DFT results

[GFN1-xTB (tight binding)] trigonal niobium tungsten titanium selenide NbWTi2Se8 (P3m1), at p = 6 GPa: volume = 16.9 Å3/atom
[MACE-MPA-0 (machine-learned potential)] orthorhombic ordered Ge0.25Si0.75O2 (Immm): volume = 8.5 Å3/atom
[r2SCAN+rVV10] CdI2-type magnesium iodide, ε_biax = -1.6% in the (0001) plane: volume = 33.6 Å3/atom; vs lab value: unstrained MgI2 (P-3m1): volume = 34.18 Å³/atom (150 K, diffraction)
[LDA] orthorhombic ordered Ta0.5Nb0.5N (Imm2): volume = 10.5 Å3/atom
[PET-MAD-S 1.6 (machine-learned potential)] tetragonal BaSnO2S (P4/mmm): volume = 17.8 Å3/atom
[GFN1-xTB (tight binding)] tetragonal ordered Ge0.5Si2.5N4 (I-4): volume = 10.6 Å3/atom
[r2SCAN] Ta2VCN2 (Pm): volume = 10.9 Å3/atom
[PBE] orthorhombic ordered InP0.25Sb0.75 (Pmm2): volume = 33.8 Å3/atom
[WC] BP (P63/mmc): volume = 10.2 Å3/atom; vs lab value: BP (F-43m): volume = 11.77 Å³/atom (diffraction)
[PBE+D3(BJ)] trigonal barium cadmium phosphide BaCd2P2 (P-3m1), ε_biax = -2.4% in the (0001) plane: volume = 24.6 Å3/atom
[MACE-MPA-0 (machine-learned potential)] HfZr2TiO8 (C2/m): volume = 12.5 Å3/atom
[optB88-vdW] monoclinic ordered PtSi0.25Ge0.75 (Pm): volume = 16.9 Å3/atom
[rigid-ion Morse (force field)] trigonal magnesium zinc oxide MgZn5O6 (P3m1), ε_biax = +1% in the (0001) plane: volume = 11.8 Å3/atom
[PBEsol] CoNi4Si10 (I4/mmm), -1% uniaxial strain along [100]: volume = 12.8 Å3/atom
[r2SCAN] OsAl2 (I4/mmm), -0.8% biaxial strain in the (001) plane: volume = 13.7 Å3/atom
[GFN1-xTB (tight binding)] trigonal ordered AlP0.5As0.5 (P3m1), at p = 2 GPa: volume = 20.9 Å3/atom
[PBE+D3(BJ)] cubic bismuth monoiodide (Fm-3m): volume = 36.5 Å3/atom; vs lab value: BiI (C2/m): volume = 39.31 Å³/atom (diffraction)
[MACE-MPA-0 (machine-learned potential)] trigonal Ga3AlP3Sb (P3m1): volume = 23.1 Å3/atom
[PBE] rhombohedral ordered Si0.5Ge0.3Sn0.2 (R3m), ε_biax = -1.5% in the (0001) plane: volume = 23.7 Å3/atom
[PW91] MgLiSn (F-43m): volume = 22.2 Å3/atom
[PBEsol] monoclinic titanium sulfide Ti5S8 (C2/m), ε_biax = -1.2% in the (001) plane: volume = 17.0 Å3/atom
[EDIP (force field)] 14H-silicon carbide (P3m1), ε_biax = -1.5% in the (10-10) plane: volume = 10.2 Å3/atom; vs lab value: unstrained SiC (P3m1): volume = 10.35 Å³/atom (diffraction)
[r2SCAN] trigonal intermetallic Ta2NbCo9 (P-3m1): volume = 11.7 Å3/atom
[SevenNet-l3i5 (machine-learned potential)] CoWP (Pnma): volume = 12.3 Å3/atom